Simulation summary

Formula & Space group & Case & Method & Remark & Result & observed \\
\hline
TiS2I2 & C2/m & - & HSE06 & - & computed least direct gap 1.70 eV & - \\
NaAgBrCl & P-6m2 & - & HSEsol & - & computed least direct gap 3.07 eV; density 3.75 g/cm³; energy above competing phases 50 meV/atom & - \\
MgMn2N2 & C2/m & - & r²SCAN+rVV10 & - & density 5.20 g/cm³; energy above competing phases -8 meV/atom; cohesive energy 4.42 eV/atom; states at Fermi level 0.24 per eV per atom & - \\
Tm(OH)3 & R3c & - & optB86b-vdW & 4f moments left out & magnetic moment 0.00 μB/atom & - \\
CsAl(CN2)2 & I4/mcm & - & r²SCAN+rVV10 & - & volume 17.9 Å³/atom & - \\
MnCoGe2 & Pmn21 & - & PBE & - & formation energy -0.10 eV/atom & - \\
Cs2MnF5 & P4/mmm & - & r²SCAN+U & - & density 3.97 g/cm³; energy above competing phases -28 meV/atom & - \\
GdYbAl6 & I4mm & - & r2SCAN & - & formation energy -0.30 eV/atom & - \\
KTiF4 & P4/mmm & element: Ti & PBEsol+U+V & - & mean U by linear response 5.19 eV; mean V to the ligands by linear response 1.65 eV; d share of the valence-band top by PBEsol+U+V 78 % & - \\
YbRu2P2 & I4/mmm & - & r2SCAN & - & formation energy -1.09 eV/atom & - \\
(SF3)(BF4) & R3m & - & r²SCAN+D4 & - & volume 14.3 Å³/atom & (SF3)(BF4) (Pnma): volume = 13.77 Å³/atom (diffraction) \\
Ca3Cu2O4F2 & I4/mmm & - & r2SCAN & - & density 4.35 g/cm³; energy above competing phases 9 meV/atom; cohesive energy 5.08 eV/atom & - \\